Calculations on chalcopyrite lithium aluminum telluride with r²SCAN yield an E_form of -0.86 eV atom⁻¹.
As measured, Ti3SiC2 (P63/mmc) has a volume of 11.96 Å³/atom (diffraction). With r²SCAN, we obtain for titanium silicon carbide [P63/mmc, no. 194] an atomic volume of 12.0 Å3/atom.
With r²SCAN, we obtain for Fe13Zn3 [Pm-3m, no. 221] a magnetic moment per atom of 2.10 μB per atom.
Calculations on K2NaOBr [P4/mmm, no. 123] with r²SCAN yield an elastic shear modulus of 17 GPa and a Young modulus of 42 GPa.
With r²SCAN, we obtain for BaGdZn2Ge2 (0001) [P-3m1, no. 164] a surface energy σ of 0.83 J m⁻².
With derived from VASP (r2SCAN) and from the RPA on formation and cohesion (on r2SCAN's orbitals), we obtain for YAu2 [I4/mmm, no. 139] a RPA–DFT formation energy discrepancy of 0.029 eV atom⁻¹.
Calculations on ZrNiGa (10-12) [P-62c, no. 190] (spin polarisation off) with r²SCAN yield a surface energy σ of 1.98 J m⁻².
With r2SCAN+U+rVV10, we obtain for BaCuB2O5 [C2, no. 5] (remark: the magnetic order is undecided) a maximum on-site magnetic moment of 0.71 μ_B, a saturation magnetization of 0.10 T and an energy change from FM to the most stable non-FM ordering of 0.0 meV per magnetic atom.
With r²SCAN, we obtain for Rh3Ge [I4/mcm, no. 140] an atomic volume of 13.9 Å3/atom.
With r²SCAN, we obtain for the (11-20) surface of Zn3MnS4 [P3m1] an ionization potential of 6.06 eV.
In the lab, BaCr2As2 (I4/mmm) shows an ordered moment of 1.88 μB (for Cr, at 2 K, by neutron diffraction, on a powder). Calculations on BaCr2As2 [I4/mmm, no. 139] with r²SCAN yield a maximum on-site magnetic moment of 3.17 μ_B, a saturation magnetization of 0.00 T, a magnitude of the spin polarization at the Fermi level of 0.00 % and an energy change from FM to the most stable non-FM ordering of -134 meV per magnetic atom.
With diffusion Monte Carlo on cohesion (with LDA's fixed nodes), we obtain for LiCaN [Pnma, no. 62] a diffusion Monte Carlo cohesive energy of 3.46 eV atom⁻¹.
With PBEsol, we obtain for the (11-20) surface of GdHg3 [P63/mmc] a surface energy σ of 0.78 J m⁻².
With PBEsol+DMFT at 600 K with a fixed double counting, we obtain for Ti6Ga2C [P-3m1] (double counting: fixed, bands: pbesol, kelvin: 600) a magnetic-ion share of the DMFT DOS at the gap edge where that share is smaller (0 if gapless or if a wide band sets the gap) of 0.00 %.
Calculations on CaPtGe (110) [P213, no. 198] with r²SCAN yield a vacuum work function of 3.00 eV.
Calculations on KScTe2 [R-3m] with r²SCAN yield an E_form of -1.49 eV atom⁻¹.
With r²SCAN, we obtain for Ti6SiC4 [P63/mmc, no. 194] an atomic volume of 12.0 Å3/atom.
With r²SCAN, we obtain for the (11-21) surface of Ta2Ni3Ga [P63/mmc] a surface energy σ of 2.55 J m⁻².
With HSE06, we obtain for Na2HgGeSe4 [I-42m, no. 121] a theoretical energy band gap of 1.98 eV.
Calculations on LaSnF7 [P21/c, no. 14] with r²SCAN yield a magnetic moment per atom of 0.00 μB per atom.
Calculations on Ta3Mo2Os [Cmmm] with r²SCAN yield a bulk modulus B0 of 264 GPa.
With r²SCAN, we obtain for In2SnS (102) [I-42d, no. 122] a surface energy σ of 0.45 J m⁻².
With r²SCAN, we obtain for Mn2Ni5Ge [P4/mmm, no. 123] a theoretical energy band gap of 0.00 eV.
Calculations on CaVSi2O6 [C2/c, no. 15] with r2SCAN+U yield a bulk modulus B0 of 117 GPa.